Simulation summary

r2SCAN+rVV10 run on WSe2 (P63mc) finished: highest phonon frequency = 311 cm-1, mean phonon frequency = 190 cm-1, Debye temperature of the mean phonon frequency = 364 K, widest phonon gap = 30 cm-1, zero point energy = 35.3 meV/atom, isochoric specific heat at 298 K = 0.203 J/(g K) [expt.: WSe2 (P63/mmc): Debye temperature 235 K (polycrystal, calorimetric, relaxation calorimetry)]
r2SCAN+U run on SrGeMoO5 (C2/c) finished: highest phonon frequency = 831 cm-1, mean phonon frequency = 357 cm-1, Debye temperature of the mean phonon frequency = 685 K, widest phonon gap = 81 cm-1, zero point energy = 66.4 meV/atom, isochoric specific heat at 298 K = 0.454 J/(g K)
r2SCAN run on CuAs2O4 (P42/mbc) finished: highest phonon frequency = 784 cm-1, mean phonon frequency = 340 cm-1, Debye temperature of the mean phonon frequency = 652 K, widest phonon gap = 47 cm-1, zero point energy = 63.2 meV/atom, isochoric specific heat at 298 K = 0.487 J/(g K)
r2SCAN+U run on Y2Mo2O7 (I41/a) finished: highest phonon frequency = 754 cm-1, mean phonon frequency = 342 cm-1, Debye temperature of the mean phonon frequency = 657 K, widest phonon gap = 55 cm-1, zero point energy = 63.7 meV/atom, isochoric specific heat at 298 K = 0.444 J/(g K)
r2SCAN run on ScZr2 (Cmcm, no. 63) finished: highest phonon frequency = 227 cm-1, mean phonon frequency = 146 cm-1, Debye temperature of the mean phonon frequency = 281 K, widest phonon gap = 0 cm-1, zero point energy = 27.2 meV/atom, isochoric specific heat at 298 K = 0.315 J/(g K)
r2SCAN run on IrVO5 (C2/c, no. 15) (remark: may be too low, without LO-TO splitting) finished: highest phonon frequency = 917 cm-1
r2SCAN+rVV10 run on CuHg2GaSe4 (I-42m, no. 121) (remark: may be too low, without LO-TO splitting) finished: highest phonon frequency = 242 cm-1
r2SCAN+U run on SrFeP2O7 (P21/c) finished: highest phonon frequency = 1198 cm-1, highest longitudinal phonon frequency at gamma = 1198 cm-1, mean phonon frequency = 473 cm-1, Debye temperature of the mean phonon frequency = 908 K, widest phonon gap = 166 cm-1, zero point energy = 88.1 meV/atom
r2SCAN+U run on InCr(BF4)F2 (P1, no. 1) finished: highest phonon frequency = 1182 cm-1, highest longitudinal phonon frequency at gamma = 1182 cm-1, mean phonon frequency = 340 cm-1, Debye temperature of the mean phonon frequency = 652 K, widest phonon gap = 195 cm-1, zero point energy = 63.2 meV/atom
r2SCAN run on Ag2Al2SeS3 (C2, no. 5) finished: highest phonon frequency = 486 cm-1, highest longitudinal phonon frequency at gamma = 486 cm-1, mean phonon frequency = 215 cm-1, Debye temperature of the mean phonon frequency = 412 K, widest phonon gap = 53 cm-1, zero point energy = 39.9 meV/atom
r2SCAN run on ZnAlCr4S8 (F-43m, no. 216) finished: highest phonon frequency = 409 cm-1, mean phonon frequency = 249 cm-1, Debye temperature of the mean phonon frequency = 478 K, widest phonon gap = 11 cm-1, zero point energy = 46.4 meV/atom, isochoric specific heat at 298 K = 0.550 J/(g K)
r2SCAN run on Na2AgP2O7 (C2/c, no. 15) finished: highest phonon frequency = 1214 cm-1, highest longitudinal phonon frequency at gamma = 1205 cm-1, mean phonon frequency = 441 cm-1, Debye temperature of the mean phonon frequency = 846 K, widest phonon gap = 153 cm-1, zero point energy = 82.0 meV/atom